{"formula": "CoGaGe", "sg": "F-43m", "xc": "r2SCAN", "shortest Co–Ga distance [Å]": 2.42, "shortest Co–Ge distance [Å]": 2.42}
{"formula": "Ag₅Pd₅Ba₂", "sg": "Pmmm, no. 47", "xc": "r2SCAN", "volume-normalized absorption cross section of a small nanosphere in water (400–700 nm) [μm²/μm³]": 19, "volume-normalized absorption cross section of a small nanosphere in water (700–1350 nm) [μm²/μm³]": 4.6}
{"formula": "CrRb₂CsO₄", "sg": "I-42m, no. 121", "xc": "r²SCAN+U", "shortest Cr–O distance [Å]": 1.71, "shortest Rb–O distance [Å]": 2.73, "shortest Cs–O distance [Å]": 3.24}
{"formula": "K2Fe2O(C2O4)2Cl2·4H2O", "sg": "Fdd2", "xc": "r²SCAN+U+rVV10 shifted to the HSE06 gap", "n(0)": 1.67, "electronic dielectric constant": 2.77, "refractive index at 589 nm": 1.70, "long-wavelength Δn": 0.053, "birefringence value (Δn) at λ = 589 nm": 0.069, "Abbe value": 24}
{"formula": "Ra2HgF8", "sg": "Immm", "xc": "r2SCAN", "magnetization [T]": 0.045, "spin polarization P at the Fermi energy [%]": 56}
{"formula": "Rh₄Sr₂Ge₃Sb", "sg": "P-4m2, no. 115", "xc": "r2SCAN", "modulus of rigidity (G) [GPa]": 41.9, "elastic modulus [GPa]": 112, "Poisson's ratio": 0.34, "density [g/cc]": 7.88, "K [GPa]": 113, "A^U": 0.14}
{"formula": "Tb4MgIr", "sg": "F-43m", "xc": "r2SCAN", "Drude plasma energy ħΩ_p [eV]": 1.62, "Fermi-surface rms average of v_F [×10⁵ m/s]": 1.88, "figure of merit ρ_0λ [×10⁻¹⁶ Ω m²]": 37.5}
{"formula": "Cs2LiBiF6", "sg": "Fm-3m", "xc": "r2SCAN", "electron density-of-states effective mass [m0]": 2.7, "effective density of states at the conduction band edge at room temperature [cm^-3]": 1.1e+20, "splitting between the lowest and second-lowest conduction bands [eV]": 0.00, "hole effective mass m_p* [m0]": 3.4, "valence band DOS mass [m0]": 9.7, "valence-band effective DOS at room temperature [cm^-3]": 7.5e+20}
{"formula": "MnInB₂F₈", "sg": "P-3m1, no. 164", "xc": "HSE06", "theoretical E_g^dir [eV]": 1.34}
{"formula": "NpScYO₆", "sg": "P-31c, no. 163", "xc": "r²SCAN+U", "net spin moment [Bohr magnetons per atom]": 0.11}
{"formula": "Y5SnBi4", "sg": "I4/m", "xc": "r²SCAN+rVV10", "total DOS at the Fermi energy calculated with SOC [per eV per atom]": 0.24}
{"formula": "double perovskite TiCoPr₂O₆", "xc": "r²SCAN+U", "compression modulus [GPa]": 171}
{"formula": "Ga₃FeY", "sg": "Pm-3m, no. 221", "xc": "r2SCAN", "distance between nearest gallium atoms [Å]": 2.63, "shortest Fe–Ga distance [Å]": 2.64, "shortest Y–Ga distance [Å]": 2.95}
{"formula": "tetragonal GaNiMn₂", "xc": "r2SCAN", "volume-normalized absorption cross section of a small nanosphere in water (400–700 nm) [μm²/μm³]": 11, "volume-normalized absorption cross section of a small nanosphere in water (700–1350 nm) [μm²/μm³]": 4.3}
{"formula": "GdCo2B2", "sg": "I4/mmm", "xc": "r2SCAN", "ε′(633 nm)": 2.9, "imaginary part of the dielectric constant at a wavelength of 633 nm": 17}
{"formula": "NbLiO₃", "sg": "R3m, no. 160", "lab value": "NbLiO3 (R3c): quadrupole coupling 0.0552 MHz (for Li, for ⁷Li)", "xc": "r2SCAN", "electric field gradient V_zz at Li [×10²¹ V/m²]": 0.089, "EFG asymmetry (Li)": 0.00, "absolute value of eQV_zz/h at the lithium nucleus [MHz]": 0.086, "highest-frequency Li NQR line [MHz]": 0.043, "electric field gradient V_zz at Nb [×10²¹ V/m²]": 4.21, "EFG asymmetry (Nb)": 0.00}
{"formula": "IrRuLuBa₃O₉", "sg": "P6₃mc, no. 186", "xc": "r2SCAN", "shortest Ru–O distance [Å]": 1.93, "shortest Ir–O distance [Å]": 1.97, "shortest Lu–O distance [Å]": 2.14, "shortest Ba–O distance [Å]": 2.89}
{"formula": "ZrMnZn11", "sg": "C2/m", "xc": "r2SCAN", "Zr 4d partial density of states at the Fermi level per eV per Zr atom": 0.91, "Mn 3d partial density of states at the Fermi level per eV per Mn atom": 0.54, "Zn 3d partial density of states at the Fermi level per eV per Zn atom": 0.006}
{"formula": "SbSCl", "sg": "Pnma, no. 62", "xc": "r²SCAN+rVV10", "m_e*[010] [m0]": 0.30, "electron effective mass m_e* along the c direction [m0]": 1.6, "electron effective mass m_e* along the a direction [m0]": 1.7}
{"formula": "SnTi₄GeN₂", "sg": "P-6m2, no. 187", "xc": "r2SCAN", "shortest Ti–N distance [Å]": 2.10, "shortest Ti–Ge distance [Å]": 2.71, "shortest Ti–Sn distance [Å]": 2.92}
{"formula": "SnCd₃Br₈", "sg": "R-3m, no. 166", "xc": "r²SCAN+rVV10", "electric field gradient V_zz at Cd [×10²¹ V/m²]": -1.63, "EFG asymmetry (Cd)": 0.91, "electric field gradient V_zz at Sn [×10²¹ V/m²]": 2.14, "EFG asymmetry (Sn)": 0.00}
{"formula": "stannite-type HgCu₂GeS₄", "xc": "r²SCAN shifted to the HSE06 gap", "theoretical absorption onset energy minus bandgap [eV]": 0.03, "direct absorption onset at α = 10 μm⁻¹ [eV]": 2.18, "direct optical absorption coefficient α at λ = 589 nm [per μm]": 9.3, "ideal solar cell efficiency η (thickness L = 0.5 μm, direct absorption) [%]": 31.8}
{"formula": "MnSO₄Cl", "sg": "C2/c, no. 15", "xc": "r²SCAN+U shifted to the HSE06 gap", "real part of the refractive index at 589 nm with the electric field 24° off the a axis": 1.74, "n (E ∥ b, λ = 589 nm)": 2.11, "n at 589 nm along the indicatrix axis 51° from the crystallographic c axis": 2.24}
{"formula": "Ca₂N", "sg": "R-3m, no. 166", "xc": "r²SCAN+rVV10", "volume-normalized absorption cross section of a small nanosphere in water (400–700 nm) [μm²/μm³]": 9.4, "volume-normalized absorption cross section of a small nanosphere in water (700–1350 nm) [μm²/μm³]": 18}